Computed values

Compound	Symmetry	Case	lab value	Method	Remark	Result
Cu3Au-type Pt$_3$In	-	-	volume = 15.86 Å³/atom (diffraction)	PET-OMat-S (machine-learned potential)	-	volume 16.6 Å³ per atom
Cu2InGaO4	P-3m1	on the lattice of Cu2InAlO4	-	PBE0	-	calculated smallest direct gap 4.001 eV
RbNiZrF7	Cmcm	-	-	PBE+U	-	largest spin moment on one atom 1.860 μB
YH$_2$F	P4/mmm, No. 123	under 3 GPa	-	DFT (PBE)	-	calculated band gap 2.40 eV
LiLaZrTiO$_6$	P2/m, No. 10	-	-	MACE-MPA-0 (machine-learned potential)	without LO-TO splitting	top optical phonon 764 cm⁻¹
Zn$_2$SSe	P3m1, No. 156	ordered P3m1 structure with 25% unlike-atom pairs	-	PET-OMat-S (machine-learned potential)	-	volume 21.9 Å³ per atom
Ga$_3$Al$_3$P$_5$As	Pmm2, No. 25	+1% [100] uniaxial strain	-	PBE+D3(BJ)	doubtful	mean electron mass 0.18 electron masses
TiCo	Pm-3m	-4.5% biaxial strain in the (001) plane, other dimensions held	-	DFT (PBEsol)	not the ground state	lowest optical phonon at the zone centre (negative if imaginary) 266.8 cm⁻¹
MnFePtPd	Pmmm	-	-	DFT (PBE)	doubtful: the average over energy may be far from the value at the Fermi level itself, and can even change the other way	density of states within about 0.4 eV of the Fermi level 0.796 states/eV per atom
low quartz (silica)	-	-1.5% biaxial strain parallel to (0001), zero out-of-plane strain	-	PBE+D3(BJ)	doubtful	hole mass (harmonic mean over directions) 3.330 m_e
PbSc$_2$Te$_4$	R$\bar{3}$m, No. 166	-	-	DFT-LDA	without LO-TO splitting	top optical phonon 244 cm⁻¹
SnPtS$_3$Se	-	free-standing 2D crystal, uniaxial ε = +3% along the shortest lattice translation	-	MACE-MPA-0+D3(BJ) (machine-learned potential)	-	energy relative to the unstrained cell 7.324 meV/atom; uniaxial stress, positive in tension 2.050 N/m
GaAlSb$_2$	Cm, No. 8	-	-	DFT (r2SCAN)	-	mean electron mass 0.09 electron masses
MgZnO$_2$	P3m1, No. 156	-	-	DFT (PBE)	-	lattice constant a 3.300 Å; lattice constant c 5.208 Å; density 4.114 g/cm³; mean distance to the nearest neighbour 1.996 Å
Sn$_2$PbSi	R3m, No. 160	-	-	rSCAN	-	volume 33.0 Å³ per atom
Pt$_6$GeSi$_2$	P31m, No. 157	under 6 GPa	-	DFT (PBEsol)	-	change in volume -2.933 %
yttria	R$\bar{3}$c, No. 167	biaxially strained by -0.75% in the (0001) plane	-	GLLB-SC	-	hole mass (harmonic mean over directions) 2.041 m_e
Ga$_2$TeSe	R3m, No. 160	-	-	PBE+D3(BJ)	without LO-TO splitting	top optical phonon 288 cm⁻¹
HfSnSSe$_3$	P3m1, No. 156	biaxially strained by -3% in the (0001) plane	-	PET-OMAD-S+D3(BJ) (machine-learned potential)	-	volume 21.8 Å³ per atom
InGa3Sb4	Pm	-1.5% uniaxial strain along [001]	-	DFT (PBE)	-	lattice constant a 7.355 Å; lattice constant b 4.480 Å; lattice constant c 7.612 Å; density 5.369 g/cm³; mean distance to the nearest neighbour 2.700 Å; shortest distance from Sb to its first shell of neighbours 2.652 Å
SnPt$_2$Sb$_2$Te$_6$	R3m, No. 160	biaxially strained by -3% in the (0001) plane	-	rev-vdW-DF2	-	volume 27.1 Å³ per atom
tin carbide	P6$_3$mc, No. 186	-2.4% strain along [1$\bar{1}$00], no Poisson relaxation	-	HSE06@PBE	-	calculated smallest direct gap 1.726 eV
Mg$_2$STe	Cm, No. 8	-	-	DFT (PBE)	-	mean distance from the Mg site to its 4 nearest neighbours 2.645 Å
NiAuIn$_2$	P2/m, No. 10	biaxially strained by -1.5% in the (100) plane	-	DFT (PBEsol)	-	longest distance from In to its first shell of neighbours 2.980 Å; strain normal to the (100) plane 1.853 %
Sr$_2$HfZrO$_6$	P4/mmm, No. 123	-	-	DFT (r2SCAN)	-	calculated band gap 4.04 eV
LuAuSSe	I4$_1$md, No. 109	-	-	DFT-LDA	doubtful: it includes the strain energy of another functional's geometry	energy of formation -1.02 eV per atom
MnSi$_2$O$_5$	C2/c, No. 15	spin-polarized, FM	-	PBE0	-	calculated band gap 5.62 eV
hcp Pd	P63/mmc	-	Pd (Fm-3m): volume = 14.75 Å³/atom (diffraction)	SevenNet-l3i5 (machine-learned potential)	-	volume 15.5 Å³ per atom
Nb3Mo3PtAl	Pmm2	-	-	r²SCAN+rVV10	-	density of states within about 0.2 eV of the Fermi level 1.137 states/eV per atom
In$_2$TeS	Fmmm, No. 69	-0.8% [001] uniaxial strain	-	DFT (PBEsol)	-	energy relative to the unstrained cell 0.307 meV/atom; uniaxial stress, positive in tension -0.269 GPa
HfSSe	-	free-standing 2D crystal	-	HSE06+SOC	doubtful	electron affinity 4.74 eV
LaCo2As2	I4/mmm	-	-	DFT (PBEsol)	-	density of states at the Fermi level 0.496 states/eV per atom; spin polarisation near the Fermi level 5.37 %; largest spin moment on one atom 0.786 μB